RbOH (space group Cmc21) by DFT-HSE06 => calculated minimum vertical gap between the valence and conduction bands 5.43 eV
Ag₂GeS₃ (space group Cmc2₁, No. 36) by r²SCANh => calculated minimum vertical gap between the valence and conduction bands 1.82 eV, mass per unit volume 4.76 g/cm^3, E_compound − E_competing phases -1 meV per atom; vs observed: smallest direct gap = 2.13 eV (powder, UV-vis diffuse reflectance), density = 4.828 g/cm³ (orthorhombic, calculated from lattice parameters, X-ray)
strontium gold antimonide (Sr₂AuSb) (space group Fm-3m, No. 225) by DFT-HSE06 => calculated minimum vertical gap between the valence and conduction bands 0.98 eV
CsZn₂(BO₃)F₂ (space group R32, No. 155) by DFT-HSE06 => calculated minimum vertical gap between the valence and conduction bands 5.90 eV, mass per unit volume 3.62 g/cm^3, E_compound − E_competing phases -18 meV per atom
rubidium mercury cobalt fluoride (Rb₂HgCoF₆) (space group Fm-3m, No. 225) by r²SCAN+U => calculated minimum vertical gap between the valence and conduction bands 1.93 eV
thallium lutetium zinc telluride (TlLuZnTe₃) (space group Cmcm, No. 63) by DFT-HSE06 => calculated minimum vertical gap between the valence and conduction bands 2.03 eV
gallium sulfide (Ga₂S₃) (space group P6₁22, No. 178) by HSEsol => calculated minimum vertical gap between the valence and conduction bands 3.07 eV, mass per unit volume 3.68 g/cm^3; vs observed: Ga2S3 (Cc): band gap = 2.8 eV; Ga2S3 (β): density = 3.63 g/cm³ (300 K)
K2Mn3F12 (space group C2/m) by r²SCAN+U => calculated minimum vertical gap between the valence and conduction bands 1.71 eV
rubidium indium tin telluride (RbInSn₂Te₆) (space group P1, No. 1) by DFT-HSE06 => calculated minimum vertical gap between the valence and conduction bands 1.72 eV
BeAl₂GeO₆ (space group P2₁, No. 4) by DFT-HSE06 => calculated minimum vertical gap between the valence and conduction bands 6.31 eV
PtBr4 (space group I41/a) by DFT-HSE06 => calculated minimum vertical gap between the valence and conduction bands 2.11 eV
IrAsTe (space group P2₁3, No. 198) by DFT-HSE06 => calculated minimum vertical gap between the valence and conduction bands 2.01 eV
Sr2InF7 (space group Aem2) by DFT-r2SCAN => calculated minimum vertical gap between the valence and conduction bands 5.13 eV
SrLaCuCrO₅ (space group C2/m, No. 12) by DFT-r2SCAN => calculated minimum vertical gap between the valence and conduction bands 0.40 eV
CaMgPN₃ (space group Cc, No. 9) by DFT-r2SCAN => calculated minimum vertical gap between the valence and conduction bands 3.86 eV
sodium strontium arsenide (Na₄SrAs₂) (space group R-3m, No. 166) by DFT-HSE06 => calculated minimum vertical gap between the valence and conduction bands 1.16 eV
BiHgO2I (space group Pnma) by DFT-HSE06 => calculated minimum vertical gap between the valence and conduction bands 2.40 eV
barium calcium germanide (BaCaGe) (space group Pnma, No. 62) by DFT-HSE06 => calculated minimum vertical gap between the valence and conduction bands 0.64 eV
Gd2S3-type Sc₂O₃ by DFT-HSE06 => calculated minimum vertical gap between the valence and conduction bands 3.97 eV; vs observed: Sc2O3 (Ia-3): band gap = 5.9 eV (single crystal)
magnesium indium chloride (MgIn₂Cl₄) (space group I-42d, No. 122) by DFT-PBE => calculated minimum vertical gap between the valence and conduction bands 2.61 eV
TlThF5 (space group Cmcm) by DFT-HSE06 => calculated minimum vertical gap between the valence and conduction bands 6.31 eV
LiAuGeO₄ (space group C2/c, No. 15) by DFT-HSE06 => calculated minimum vertical gap between the valence and conduction bands 2.91 eV
Rb3GdV2O8 (space group P-3m1) by DFT-PBE => calculated minimum vertical gap between the valence and conduction bands 3.41 eV
rubidium thallium scandium fluoride (Rb₂TlScF₆) (space group F-43m, No. 216) by r²SCAN0 => calculated minimum vertical gap between the valence and conduction bands 8.11 eV, mass per unit volume 4.53 g/cm^3, E_compound − E_competing phases 53 meV per atom
cesium thorium chloride (Cs₂ThCl₆) (space group Fm-3m, No. 225) by HSEsol => calculated minimum vertical gap between the valence and conduction bands 6.46 eV, bandgap calculated with spin–orbit coupling (SOC) 6.37 eV, mass per unit volume 3.80 g/cm^3, E_compound − E_competing phases 14 meV per atom
CdI2-type VCl₂ by r²SCAN+U => calculated minimum vertical gap between the valence and conduction bands 3.26 eV
KClO₄ (space group I4₁/amd, No. 141) by DFT-PBE => calculated minimum vertical gap between the valence and conduction bands 5.29 eV; vs observed: KClO4 (Pnma): band gap = 6.0 eV (approximate value)
YAlF6 (space group P4122) by PBE0 => calculated minimum vertical gap between the valence and conduction bands 10.24 eV, mass per unit volume 2.46 g/cm^3, E_compound − E_competing phases 52 meV per atom
cesium antimonide (Cs₂Sb₃) (space group Fmmm, No. 69) by HSEsol => calculated minimum vertical gap between the valence and conduction bands 0.67 eV, mass per unit volume 4.42 g/cm^3, E_compound − E_competing phases 29 meV per atom
Ra₂BaTeO₆ (space group C2/m, No. 12) by DFT-HSE06 => calculated minimum vertical gap between the valence and conduction bands 5.12 eV
calcite-type SrCO₃ (space group R-3c, No. 167) by DFT-HSE06 => calculated minimum vertical gap between the valence and conduction bands 6.69 eV
RaPr2W2O10 (space group Ccce) by DFT-r2SCAN (remark: 4f levels left out) => calculated minimum vertical gap between the valence and conduction bands 3.51 eV